Simulation summary

With rSCAN, we obtain for SrPbTi2O6 (space group I4mm) a theoretical direct band gap of 2.427 eV.
With LAK, we obtain for Ba3ZrTi2O9 (space group Cmmm) (+1.5% uniaxial strain along [100]) a theoretical direct band gap of 2.673 eV.
With HSE, we obtain for alpha-quartz SiO2 (space group P3221) (-0.5% biaxial strain in the (0001) plane) a theoretical direct band gap of 8.014 eV. In experiments on unstrained SiO2 (P42/mnm), the optical gap is 8.75 eV (single crystal, 290 K, optical absorption threshold).
With HSE06@PBE, we obtain for Zn2SnGeN4 (space group Pc) (+2% uniaxial strain along [100]) a theoretical direct band gap of 1.928 eV.
With GGA-PBEsol, we obtain for boron subarsenide (B6As) a theoretical direct band gap of 2.599 eV. As measured, B6As (R-3m) has a smallest direct gap of 3.46 eV (film, room-temperature spectroscopic ellipsometry).
Calculations on cubic ordered Cd0.75Zn0.25S (space group P-43m) (P = 1.5 GPa) with GGA-PBE yield a theoretical direct band gap of 1.473 eV.
Calculations on CdI2-type hafnium(IV) selenide with PBE+D3(BJ) yield a theoretical direct band gap of 1.379 eV. Experimentally, it has a smallest direct gap of 2.02 eV (1T, reflectivity).
With r²SCAN, we obtain for rutile hafnium dioxide a theoretical direct band gap of 4.525 eV. Experiment gives HfO2 (monoclinic, P21/c) a smallest direct gap of 5.61 eV (powder, 300 K, diffuse reflectance).
Calculations on ilmenite-type zinc metasilicate with HSE06@PBE yield a theoretical direct band gap of 5.608 eV.
With HSE06@PBE, we obtain for orthorhombic SnSr2S4 (space group Ama2) (-1% [100] uniaxial strain) a theoretical direct band gap of 3.557 eV.
With GGA-PBE, we obtain for trigonal Al3Ga2InN6 (space group P3m1) (-1.6% (10-10) biaxial strain) a theoretical direct band gap of 1.322 eV.
Calculations on Li2NbAsO6 (space group R-3) with HSE06@PBE yield a theoretical direct band gap of 4.557 eV.
Calculations on MgZn5O6 (space group Cm) (+1.6% biaxial strain in the (001) plane, other dimensions held) with HSE06@PBE yield a theoretical direct band gap of 2.702 eV.
With GGA-PBE, we obtain for rhombohedral HfPbLa2O6 (space group R-3) (+1.5% (0001) biaxial strain) a theoretical direct band gap of 2.653 eV.
With WC, we obtain for tetragonal ordered GaP0.5Sb0.5 (space group P-4m2) (P-4m2-ordered, unlike-pair fraction 17%) (remark: doubtful: the gap is so narrow that the bands may be crossed or inverted) a theoretical direct band gap of 0.134 eV.
Calculations on trigonal ordered SnS0.5Se1.5 (space group P-3m1) with HSE06@PBE yield a theoretical direct band gap of 1.461 eV.
Calculations on Ca2SeTe (space group R-3m) (-1% biaxial strain in the (10-10) plane) with HSE06@PBE yield a theoretical direct band gap of 3.361 eV.
Calculations on rhombohedral MoTiNa2O6 (space group R3) (+1.5% (0001) biaxial strain) with HSEsol yield a theoretical direct band gap of 3.311 eV.
Calculations on monoclinic ordered Sc0.25In0.25Al0.5N (space group P2/m) with HSE yield a theoretical direct band gap of 3.180 eV.
With revPBE, we obtain for MgCd2ZnO4 (space group P3m1) (+2.4% biaxial strain in the (10-10) plane) a theoretical direct band gap of 0.201 eV.
Calculations on chalcopyrite In0.5Ga0.5P (+3% (001) biaxial strain) with HSE06@PBE yield a theoretical direct band gap of 1.518 eV. Measurements on unstrained In0.5Ga0.5P (alloy, F-43m) find a band gap of 1.9 eV (298 K, direct, disordered, lattice-matched to GaAs, spectroscopic ellipsometry).
Calculations on orthorhombic ordered CdS0.6Se0.2Te0.2 (space group Imm2) (P = 4 GPa) with HSE06+D3(BJ) yield a theoretical direct band gap of 1.520 eV.
With HSE06@PBE, we obtain for olivine dimagnesium silicate (+1.6% [100] uniaxial strain) a theoretical direct band gap of 6.704 eV. Measurements on unstrained Mg2SiO4 (Pnma) find an optical gap of 8.4 eV (optical absorption and reflectivity).
Calculations on cubic K3Sb (space group Fm-3m) (at 2 GPa) with GGA-PBE yield a theoretical direct band gap of 1.128 eV. In the lab, K3Sb (cubic, Fm-3m) shows a band gap of 1.4 eV (p-type photocathode).